Crystal	Space group	Case	Theory	Result	experiment
orthorhombic HfSi5C4Ge2	Pmm2	(100) biaxial strain, ε = -0.8%	PBE	longest Ge bond length in the first coordination shell 2.394 Å; lattice strain perpendicular to the (100) planes 0.492 %	-
stannite-type SnFeCu2Se4	-	-	LDA	magnetic moment 0.00 μB per atom	-
orthorhombic NiTiSi	-	-	PBE	density of states within about 0.4 eV of the Fermi energy 0.561 states/eV per atom	-
Sn3S5Se	P3m1	-0.75% biaxial strain in the (0001) plane	r2SCAN+D3(BJ)	hole effective mass (harmonic mean over directions) 0.554 m_e	-
InGaP2	P3m1	P3m1 order with 50% unlike pairs	revPBE+D3(BJ)	calculated E_g 0.84 eV	InGaP2 (alloy, F-43m): band gap 1.9 eV (295 K)
tetragonal ordered YSc0.5In0.5N2	I4/mmm	(110) in-plane biaxial strain of +2%, no out-of-plane cell relaxation	PBE	mean NN distance 2.358 Å; d_min(In–first shell) 2.408 Å; longest In bond length in the first coordination shell 2.620 Å	-
monoclinic ordered SnS0.75Se0.5Te0.75	Pm	-	PBE+D3(BJ)	density of states within about 0.4 eV of the Fermi energy 0.289 states/eV per atom	-
CsCl-type AgLa	Pm-3m	-	PBEsol	density of states within about 0.2 eV of the Fermi energy 1.072 states/eV per atom; average electron speed at the Fermi level 4.670 10⁵ m/s; G_VRH 17.62 GPa; aggregate Young's modulus Y (VRH) 48.55 GPa; v_t (polycrystal) 1.501 km/s; Debye temperature from elastic constants 169.8 K	Debye temperature 125 K (cubic, calorimetric)